First-principles data

SevenNet-l3i5+D3(BJ) (machine-learned potential) predicts that GaAl₆N₇ in R3m (at p = 5 GPa) has an average volume per atom of 10.3 Å3/atom. AM05 predicts that Ta₃AlC₂ in P6₃/mmc has an average volume per atom of 13.0 Å3/atom. When it is measured, the volume is 13.18 Å³/atom (293 K, diffraction). DFT-PBE gives HfMoN₂ in P6̄m2 (+2% (0001) biaxial strain) (remark: without LO-TO splitting) a highest phonon wavenumber at q = 0 (without LO–TO splitting) of 511 cm⁻¹. rigid-ion Morse (force field) gives ordered Ge₀.₅Si₀.₅O₂ in C2 (+3% (001) biaxial strain) (remark: doubtful) an average volume per atom of 19.2 Å3/atom. DFT-PBE gives LaBiAl₂O₆ in R32 (at p = 7.5 GPa) a calculated bandgap of 2.89 eV. DFT-PBE predicts that a sheet of HfZrSe₂Te₂ (uniaxial strain of +1.5% parallel to the shortest primitive vector) has a cell parameter a of 3.928 angstrom, a unit-cell parameter b of 6.687 angstrom, an avg. NN distance r_NN of 2.761 angstrom, a vertical distance between the top and bottom atoms of 3.676 angstrom, a minimum distance from Se to its nearest neighbors of 2.681 angstrom and a longest Se–neighbour distance in the first coordination sphere of 2.719 angstrom. DFT-PBEsol gives Cd₂PI in R3m (biaxially strained by +1.5% in the (0001) plane, cell otherwise fixed) a lowest optical phonon frequency at Γ (imaginary shown as negative) of 34.22 cm⁻¹. DFT-PBE gives KBiTi₂O₆ in P4/mmm an average volume per atom of 12.2 Å3/atom. DFT-r2SCAN gives TaVO₅ in I4mm (lattice parameters set to TaNbO₅ values) a calculated bandgap of 0.27 eV. DFT-PBE predicts that ZrCrN2 in P4/mmm (on the lattice of ZrTiN2) has an avg. NN distance r_NN of 2.218 angstrom and a mean distance between the chromium site and the 6 closest atoms of 2.225 angstrom. PBE+D3(BJ) gives cesium magnesium bromide (CsMgBr₃) in P6₃/mmc (lattice parameters set to CsCdBr₃ values) an effective mass of electrons of 0.32 m_0. DFT (LDA) predicts that ordered Hf₀.₇₅Zr₀.₂₅O₂ in Pmm2 (+1% axial strain in the [001] direction) has a longest Zr–neighbour distance in the first coordination sphere of 2.351 angstrom and a mean transverse strain ε_trans of -0.113 %. DFT-PBEsol predicts that Cs3AgO in P63/mmc (-1% biaxial strain in the (10-10) plane) (remark: without LO-TO splitting) has a highest phonon wavenumber at q = 0 (without LO–TO splitting) of 320 cm⁻¹. mBJ gives ordered Sc₀.₅Ga₀.₅N in R3̄m (lattice parameters set to ScAlN₂ values) a calculated bandgap of 2.44 eV. PET-MAD-S 1.6 (machine-learned potential) predicts that Ga₇PAs₆ in R3 has a C44 of 36.69 GPa, a Poisson's ratio (Hill) of 0.237, an empirically predicted hardness H_V of 6.224 GPa, a polycrystalline longitudinal sound velocity of 4.830 km s⁻¹, a transverse elastic wave velocity in the polycrystal of 2.836 km s⁻¹ and a Debye characteristic temperature from elastic data of 331.9 K. r²SCAN+D3(BJ) predicts that NbMoReWS₈ in Pmm2 (-2% (010) biaxial strain) has an electronic density of states near the Fermi level (within about 0.4 eV) of 0.358 states/eV per atom, an E_strained − E_unstrained of 12.09 meV per atom and a mean biaxial stress (tension positive) of -5.258 GPa.